{"formula": "LaRhPO", "sg": "P4/nmm", "xc": "r2SCAN", "net moment [μB/atom]": 0.09}
{"formula": "VO2", "sg": "P21/c", "xc": "r2SCAN+U", "shear modulus [GPa]": 92.1, "Young's modulus [GPa]": 239, "Poisson ratio": 0.30, "density [g/cm³]": 4.46, "hydrostatic bulk modulus [GPa]": 196, "universal anisotropy index": 0.19, "experiment": "VO2 (C4 (rutile type), P42/mnm): density = 4.65 g/cm³; VO2 (monoclinic M1, P21/c): bulk modulus = 213 GPa (300 K, high-pressure powder XRD)"}
{"formula": "FeCuAl2", "sg": "P4/mmm", "xc": "r2SCAN", "electrons per atom (filled shells, Fe 3d)": 7.0, "band centre from the Fermi level (filled shells, Fe 3d) [eV]": -2.11, "electrons per atom (filled shells, Cu 3d)": 9.7, "band centre from the Fermi level (filled shells, Cu 3d) [eV]": -4.26, "electrons per atom (filled shells, Al 3p)": 2.5, "band centre from the Fermi level (filled shells, Al 3p) [eV]": -4.39}
{"formula": "Y2CoGa3", "sg": "Cm", "xc": "r2SCAN", "remark": "metallic, and in good metals electrons carry most of the heat", "electronic thermal conductivity by Wiedemann Franz at 300 K [W/(m K)]": 10, "bulk over shear modulus": 1.47, "longitudinal sound speed [km/s]": 4.90, "transverse sound speed [km/s]": 2.93, "mean sound speed [km/s]": 3.24, "Debye temperature [K]": 358, "minimum lattice thermal conductivity [W/(m K)]": 0.83}
{"formula": "K3LiV2Cl9", "sg": "C2/m", "xc": "HSE06", "sizes of the largest moments within atomic spheres (V) [μB]": 2.36}
{"formula": "BaRhIr2Ga4", "sg": "R-3m", "xc": "r2SCAN", "states at the Fermi level per eV per atom of its element (Ba 5d)": 0.72, "states at the Fermi level per eV per atom of its element (Rh 4d)": 0.42, "states at the Fermi level per eV per atom of its element (Ir 5d)": 0.44, "states at the Fermi level per eV per atom of its element (Ga 4s)": 0.025, "states at the Fermi level per eV per atom of its element (Ga 4p)": 0.20}
{"formula": "hexagonal K2SiF6", "sg": "P63mc", "xc": "r2SCAN", "mean Bader basin volume (K) [Å³]": 18.2, "mean Bader basin volume (Si) [Å³]": 2.3, "mean Bader basin volume (F) [Å³]": 14.2}
{"formula": "Ba2CoPdN", "sg": "P4/mmm", "xc": "r2SCAN", "plasma frequency [eV]": 1.78, "rms Fermi velocity [×10⁵ m/s]": 2.88, "resistivity times mean free path [×10⁻¹⁶ Ω m²]": 54.9, "lowest plasma frequency [eV]": 1.52, "highest plasma frequency [eV]": 2.21, "resistivity times mean free path along best axis [×10⁻¹⁶ Ω m²]": 28.9}
{"formula": "vacancy-ordered double perovskite Rb2TiBr6", "xc": "r2SCAN+rVV10", "electrons per atom (filled shells, Rb 4p)": 6.0, "band centre from the valence band top (filled shells, Rb 4p) [eV]": -9.40, "electrons per atom (filled shells, Ti 3d)": 2.5, "electrons per atom (filled shells, Br 4p)": 5.5, "band centre from the valence band top (filled shells, Br 4p) [eV]": -1.62}
{"formula": "CoIn2Te4", "sg": "I-42m", "xc": "r2SCAN+rVV10", "mean Bader charge (Co) [e]": 0.55, "mean Bader charge (In) [e]": 0.80, "mean Bader charge (Te) [e]": -0.54}
{"formula": "Ba8Mg2Au", "sg": "C2/m", "xc": "r2SCAN", "net moment [μB/atom]": 0.15}
{"formula": "Ba8Mn8O21", "sg": "Pm", "xc": "HSE06", "calculated band gap [eV]": 2.52}
{"formula": "Zn3Ga2Al3", "sg": "Immm", "xc": "r2SCAN", "mean Bader charge (Zn) [e]": -0.32, "mean Bader charge (Ga) [e]": -0.34, "mean Bader charge (Al) [e]": 0.55}
{"formula": "CoPd2Sn4", "sg": "R-3m", "xc": "r2SCAN", "resistivity times mean free path along worst axis [×10⁻¹⁶ Ω m²]": 45.9}
{"formula": "V3CP", "sg": "Pnma", "xc": "r2SCAN", "interband ε2 (0.5 eV)": 99, "interband ε2 (0.75 eV)": 63, "interband ε2 (1 eV)": 52, "interband ε2 (1.25 eV)": 39, "interband ε2 (1.5 eV)": 31, "interband ε2 (2 eV)": 23}
{"formula": "Sr2RuIrO6", "sg": "R-3", "xc": "r2SCAN shifted to the HSE06 gap", "calculated onset above band gap [eV]": 0.17, "onset of direct absorption at 10 per μm [eV]": 0.90, "direct absorption at 589 nm [per μm]": 27, "efficiency of an ideal solar cell 0.5 μm thick by direct absorption [%]": 19.2}
{"formula": "MgHfF6", "sg": "Fm-3m", "xc": "HSE06", "calculated least direct gap [eV]": 9.73, "calculated band gap with spin-orbit coupling [eV]": 9.72, "calculated least direct gap with spin-orbit coupling [eV]": 9.72}
{"formula": "CsLuCr2O8", "sg": "P-3m1", "xc": "r2SCAN", "electron density of states mass [m_e]": 3.1, "effective density of conduction states at 300 K [per cm³]": 1.3e+20, "distance to the next conduction band [eV]": 0.00, "hole mass [m_e]": 5.9, "hole density of states mass [m_e]": 7.3, "effective density of valence states at 300 K [per cm³]": 4.9e+20}
{"formula": "Nb3Mo3Al2", "sg": "R32", "xc": "r2SCAN", "elastic constant (C11) [GPa]": 316, "elastic constant (C12) [GPa]": 130, "elastic constant (C13) [GPa]": 147, "elastic constant (C33) [GPa]": 310, "elastic constant (C44) [GPa]": 105, "elastic constant (C14) [GPa]": 24.8}
{"formula": "α-LaB3O6", "xc": "r2SCAN", "elastic constant (C44) [GPa]": 84.8, "elastic constant (C55) [GPa]": 92.3, "elastic constant (C66) [GPa]": 53.3, "elastic constant (C15) [GPa]": 43.4, "elastic constant (C25) [GPa]": 29.3, "elastic constant (C35) [GPa]": 40.1}
{"formula": "Bi2CrSe4Cl", "sg": "C2/m", "xc": "r2SCAN+rVV10 shifted to the HSE06 gap", "calculated onset above band gap [eV]": 0.41, "onset of direct absorption at 10 per μm [eV]": 2.14, "direct absorption at 589 nm [per μm]": 8.2, "efficiency of an ideal solar cell 0.5 μm thick by direct absorption [%]": 22.1}
{"formula": "YZrRuIr", "sg": "P4mm", "xc": "r2SCAN", "unscreened plasma energy of free electrons [eV]": 3.54, "least unscreened plasma energy over polarisations [eV]": 3.46, "lowest plasmon [eV]": 11.53, "plasmonic quality −ε1/ε2 at 633 nm": 0.19, "sunlight absorbed by an opaque piece [%]": 42, "daylight through a 10 nm film [%]": 33}
{"formula": "Ni2IrPt2", "sg": "R-3m", "xc": "r2SCAN", "plasma frequency [eV]": 6.22, "rms Fermi velocity [×10⁵ m/s]": 3.94, "resistivity times mean free path [×10⁻¹⁶ Ω m²]": 6.39, "lowest plasma frequency [eV]": 3.51, "highest plasma frequency [eV]": 7.20, "resistivity times mean free path along best axis [×10⁻¹⁶ Ω m²]": 4.83}
{"formula": "YAgGa", "sg": "P-62m", "xc": "r2SCAN", "colour CIELAB (L*)": 75, "colour CIELAB (a*)": 1, "colour CIELAB (b*)": -2, "colour CIELAB (C*)": 2}